DFT results

SeO2 (space group P42/mbc) was studied in LAK, where its mean atomic volume equals 15.5 Å3/atom. In the lab, it shows a volume of 14.65 Å³/atom (173 K, diffraction). Within r2SCAN+D4, rutile CrO2 (space group P42/mnm) is found to have a longitudinal wave velocity vl of 9.25 km s⁻¹, a transverse sound speed cT of 5.00 km s⁻¹ and a characteristic Debye temperature Θ of 773 K. Within PBEsol-1/2, PrAs (space group Fm-3m) (on the r2SCAN+rVV10 structure) (remark: 4f levels left out) is found to have a calculated lowest direct bandgap of 1.01 eV. Within optB88-vdW, Reuss's bound, as under hydrostatic pressure, CuSe3Br (space group Pmna) is found to have a compression modulus of 18 GPa.